Simulation summary

Ta3C2Si (P6_3/mmc) (-1% biaxial strain in the (0001) plane) was studied in GGA-PBEsol, where its D(E) averaged from about 0.4 eV below to about 0.4 eV above EF equals 0.418 states/eV per atom, its energy difference ΔE with respect to the unstrained lattice equals 2.028 meV/atom and its average in-plane normal stress (+ tensile, − compressive) equals -2.896 GPa.
ZrSiC2 (R3m) was studied in GW (G₀W₀@PBE), where its calculated min. direct gap equals 1.405 eV.
SnSi2O6 (C2) (+3.6% shear strain between [001] and [010]) was studied in GGA-PBE, where its energy difference ΔE with respect to the unstrained lattice equals 1.105 meV/atom and its shear component of the stress tensor equals 0.713 GPa.
alpha-Mg3Bi2 was studied in GGA-PBEsol (remark: without LO-TO splitting), where its maximum zone-center phonon frequency (no LO-TO splitting) equals 231 cm^-1.
stannite Cu2HgGeS4 was studied in GGA-PBE, where its volume equals 21 Å3/atom. Measurements on it find a volume of 19.84 Å³/atom (diffraction).
Within r²SCAN, TaVN2 (Amm2) (+1.6% biaxial strain in the (001) plane) is found to have a distance from nitrogen to the furthest atom in its first coordination sphere of 2.226 Å and a strain perpendicular to the (001) plane of -0.845 %.
CuZn2ScSe4 (I-42m) was studied in PET-OMat-S (machine-learned potential), where its elastic stiffness c44 equals 23.94 GPa, its VRH Poisson's ratio equals 0.358, its polycrystalline longitudinal elastic wave velocity vl equals 4.110 km/s, its transverse wave speed cT in a polycrystalline solid equals 1.934 km/s and its Debye temperature (elastic) equals 224.1 K.
Within SevenNet-0+D3(BJ) (machine-learned potential), ZrTiS4 (P-3m1) (+3% biaxial strain in the (0001) plane) is found to have a min. optical phonon freq. at Γ (imag. as negative) of 28.21 cm^-1.